Calculated properties

1. FeAs2 in Pnnm, Ir substituting for Fe, 1 in 8: PBEsol lattice constant a 5.257 Å, lattice constant b 5.940 Å, unit-cell edge length c 2.881 Å, doped-site bond distance d_avg, averaged over the 6 nearest neighbours 2.448 Å, relative change in volume per atom 2.267 %
2. Ta2N in P-3m1: PBEsol lattice constant a 3.071 Å, unit-cell edge length c 4.841 Å [measured: a = 3.048, c = 4.918 Å (Mo2C type, pseudohexagonal)]
3. ordered Mg0.75Cd0.25, slab model of the (111) surface, ~8 Å thick: LDA lattice constant a 6.135 Å, mean NN distance 3.056 Å, thickness excluding van der Waals radii 5.232 Å
4. AlC2Ti in R-3m, No. 166: PBE lattice constant a 3.076 Å, unit-cell edge length c 14.68 Å
5. tiemannite (HgSe): PBE lattice constant a 6.264 Å, D_calc 7.553 g/cc, mean NN distance 2.713 Å, mean bond length at the Se site for 4-fold coordination 2.713 Å [measured: a = 6.084 Å (cubic), density = 8.25 g/cm³ (300 K)]
6. ordered Ba0.1Sr0.1Ca0.8 in P4/m, No. 83: PBEsol lattice constant a 8.772 Å, unit-cell edge length c 5.621 Å, D_calc 2.094 g/cc, mean NN distance 3.861 Å, closest atom–atom distance 3.838 Å
7. S3Ti in P21/m, No. 11: r2SCAN+D3(BJ) lattice constant a 4.977 Å, lattice constant b 3.398 Å, unit-cell edge length c 8.780 Å [measured: a = 4.973, b = 3.405, c = 8.815 Å (powder XRD at room temperature, on the paper's own axes)]
8. AsGaIn2P2 in Imm2, No. 44, substitutional Sn impurity at the Ga site, 1 in every 5 substituted: PBEsol lattice constant a 4.147 Å, lattice constant b 4.130 Å, unit-cell edge length c 17.53 Å, doped-site bond distance d_avg, averaged over the 4 nearest neighbours 2.639 Å, relative change in volume per atom 2.508 %